compound; space group; case; method; remark; calculated energy band gap [eV]; observed
ScHO2; Cmc21; at 2 GPa; HSE06 hybrid DFT; -; 6.24; -
SnGeS3Se; P1; -; HSE06@PBE; -; 2.88; -
thallium scandium sulfide TlScS2; P63/mmc; (0001) in-plane biaxial strain of -1%; HSE06 hybrid DFT; -; 1.29; unstrained TlScS2 (P63/mmc): band gap = 1.51 eV (optical)
SnSi4C5; I-4m2; -; DFT (PBE); -; 1.15; -
Y2Ge2Te5; P3m1; P3m1 order with 36% unlike pairs; optB88-vdW; -; 0.00; -
Ge9Si2C5; Pm; at 4 GPa; GFN1-xTB (tight binding); -; 0.00; -
Ge4Se3Te; Pm; (001) in-plane biaxial strain of -2%; rev-vdW-DF2; doubtful: the gap is so narrow that the bands may be crossed or inverted; 0.06; -
SnSO5; Pnma; -; DFT-LDA; -; 0.16; -
ZnS; P63mc; +3% biaxial strain in the (0001) plane; DFT (PBEsol); -; 1.75; unstrained ZnS (phase not stated): band gap = 3.68 eV (300 K)
Ruddlesden-Popper distrontium titanate; -; +1.5% (100) biaxial strain, out-of-plane dimension fixed; B3LYP; -; 3.75; unstrained Sr2TiO4 (I4/mmm): band gap = 3.5 eV (powder, UV-Vis against BaSO4)
GaBP2; R3m; (0001) in-plane biaxial strain of -2%; DFT-LDA; doubtful: the gap is so narrow that the bands may be crossed or inverted; 0.08; -
Ge4S7Se; P3m1; using the Sn4S7Se cell parameters; PBE+D3(BJ); -; 0.18; -
Ta2O5; Cmmm; at 7.5 GPa; GW (G₀W₀@PBEsol); -; 3.62; Ta2O5 (phase not stated) at ambient pressure: band gap = 4.0 eV (approximate)
platinum nickel germanide PtNi3Ge4; Pm; (100) in-plane biaxial strain of -0.5%; DFT (PBEsol); -; 0.00; -
KBiF6 (potassium hexafluorobismuthate(V)); P42/mcm; at 2 GPa; DFT (PBEsol); -; 3.01; -
hexagonal lanthanum oxysulphide; P-3m1; -; HSE06@PBE; -; 4.43; -
hexagonal diamond Si; P63/mmc; +1% biaxial strain in the (10-10) plane; HSE06@PBE; -; 0.88; unstrained Si (4H, P63/mmc): optical gap = 1.2 eV (single crystal)
C; Fd-3m; -; SCAN; -; 4.56; band gap = 5.47 eV (diamond, 300 K)
NbLiTeO6; R3; -; HSE06@PBE; -; 3.85; -
W2MoS3Se3; -; 2D sheet; GFN1-xTB (tight binding); -; 1.68; -
Pb2TiSnO6; P4/mmm; at 4 GPa; revPBE; -; 2.27; -
CdGa2O4 (cadmium gallium oxide); I-4; -; AM05; -; 1.88; CdGa2O4 (Fd-3m): band gap = 3.5 eV (powder, diffuse reflectance)
β-copper monobromide; -; -; r2SCAN0; -; 3.12; CuBr (zincblende, F-43m): band gap = 3.1 eV
ScGe2SbTe5; P3m1; -; PBE+D2; -; 0.39; -